crystal	space group	system	functional	remark	result	expt.
BaTi2HfO6	R32	-	SevenNet-0 (machine-learned potential)	-	volume per atom 12.3 Å^3/atom	-
1T-stannic selenide	P-3m1	-0.75% uniaxial strain along [1-100]	HSE06@PBE	-	theoretical band gap 0.89 eV	unstrained SnSe2 (1T layered hexagonal (trigonal), P-3m1): band gap = 1.0 eV (optical absorption)
cubic perovskite CaMoO3	Pm-3m	at 3 GPa	DFT-PBEsol	-	frequency of the lowest Γ-point optical mode (negative values denote imaginary frequencies) 27.32 1/cm	-
AlGaPAs	Pmc21	at 0.5 GPa	DFT-PBEsol	doubtful	direction-averaged optical dielectric constant 10.23; orientationally averaged refractive index in the long-wavelength limit 3.198	-
magnesium monoxide	-	-1.5% biaxial strain in the (111) plane	DFT (LDA)	-	frequency of the lowest Γ-point optical mode (negative values denote imaginary frequencies) 430.7 1/cm; direction-averaged optical dielectric constant 3.165; orientationally averaged refractive index in the long-wavelength limit 1.779; birefringence (ne − no) 0.009	unstrained MgO (Fm-3m): electronic permittivity = 2.95 (table mostly at 300 K); unstrained MgO (fcc, Fm-3m): refractive index = 1.736 (at 589 nm)
aluminium nitride	-	-	PBE0@PBE	-	theoretical smallest direct gap 6.181 eV	band gap = 6.2 eV (wurtzite, 298 K)
TiTeSe	P3m1	-	DFT (LDA)	-	electronic DOS in a window of about ±0.2 eV centered on the Fermi energy 0.418 states/eV per atom; average vF 3.570 10⁵ m/s	-
C7Sn	Cm	-	DFT-PBEsol	-	average C-site bond length (4 nearest neighbors) 1.734 angstrom	-
ordered Al0.75Ga0.25Sb0.5As0.5	Fmm2	-	r2SCAN+rVV10	doubtful	effective mass of electrons 0.16 m₀	-
SnGe2N4	Imma	-1% biaxial strain in the (001) plane	DFT-PBEsol	-	hole effective mass (harmonic mean over directions) 0.694 m₀; elastic strain energy 2.514 meV per atom; mean in-plane stress (negative in compression) -3.713 GPa	-
ordered W0.5Mo0.5O3	Imma	at 4.5 GPa	DFT-PBEsol	-	volume per atom 13.6 Å^3/atom	-
ordered Hf0.25Zr0.5Ti0.25Se2	R3m	-	DFT-PBEsol	-	theoretical band gap 0.00 eV	-
GdRu2Ge2	I4/mmm	-	DFT-PBEsol	-	formation enthalpy -0.66 eV/atom	-
Rb2Pd3S4	Fddd	-	DFT-PBE	-	theoretical smallest direct gap 1.361 eV	-
rutile magnesium difluoride	P4_2/mnm	+1% biaxial strain in the (001) plane	PBE+D3(BJ)	-	volume per atom 11.3 Å^3/atom	unstrained MgF2 (P42/mnm): volume = 10.88 Å³/atom (diffraction)
ordered Ge0.25Si0.75O2	Cmmm	-	B3LYP	-	theoretical band gap 6.25 eV	-
ilmenite CdSnO3	R-3	-	DFT-PBEsol	doubtful	mean NN distance 2.088 angstrom	-
TiSnO4	Pnc2	-	HSE03	-	theoretical band gap 4.18 eV	-
cubic Laves phase ScFe2	-	-	SevenNet-0 (machine-learned potential)	-	formation enthalpy -0.36 eV/atom	-
Nb5C2N3	R-3m	-	DFT-PBE	without LO-TO splitting	maximum zone-center phonon frequency (no LO-TO splitting) 657 1/cm	-
SnSeTe	-	sheet, +1.2% biaxial strain in its plane	DFT-r2SCAN	without LO-TO splitting	maximum zone-center phonon frequency (no LO-TO splitting) 225 1/cm	-
ordered Ba0.5Sr0.5BiSb	Cm	-	PET-OMAD-S (machine-learned potential)	-	compression modulus 30 GPa	-
Bi3Se4Br	C2/m	+1.6% uniaxial strain along [010]	SevenNet-l3i5+D3(BJ) (machine-learned potential)	-	volume per atom 28.3 Å^3/atom	-
ZrSi5C3Ge3	P3m1	-	DFT-PBE	-	crystal density 4.041 g/cm^3; mean NN distance 2.078 angstrom; cell parameter a 3.527 angstrom; lattice constant c 18.52 angstrom; average Zr-site bond length (3 nearest neighbors) 2.169 angstrom	-
AlTaO4	Pbcn	+1% biaxial strain in the (010) plane	DFT-PBEsol	-	d_max from Ta to its first coordination shell 2.075 angstrom; (010) out-of-plane strain -0.785 %	-
LuRu5	P6/mmm	-	DFT-PBEsol	-	magnetic moment 0.00 μB/atom	-
Mg3Si2GeAs6	P31m	-	MACE-MPA-0 (machine-learned potential)	-	C44 13.03 GPa; Hill-averaged Poisson ratio 0.363; longitudinal sound velocity vl (polycrystalline) 4.150 km/s; aggregate shear-wave velocity VS 1.927 km/s; Debye temperature from elastic constants 218.9 K	-
ordered Sn0.25Ge0.5Si0.25O2	Pmmm	+1% uniaxial strain along [010]	DFT-PBE	-	volume per atom 10.1 Å^3/atom	-
Mn2FeCo	P4/mmm	-1% uniaxial strain along [001]	MEAM (force field)	-	elastic strain energy 0.394 meV per atom; applied uniaxial stress (σ > 0 for tension) -1.098 GPa	-
La2Ag4TlCd	P4/mmm	-	DFT-PBE	-	electronic DOS in a window of about ±0.2 eV centered on the Fermi energy 0.717 states/eV per atom; modulus of rigidity (Hill average) 10.88 GPa; E_Hill 30.76 GPa; C11 73.76 GPa; C12 50.97 GPa; C13 53.37 GPa	-
EuScMn4P4	P2/m	-	DFT-PBEsol	-	magnetic moment 1.41 μB/atom	-
antimony sesquioxide	Pccn	-	MACE-MPA-0 (machine-learned potential)	-	volume per atom 18.8 Å^3/atom	volume = 16.50 Å³/atom (diffraction)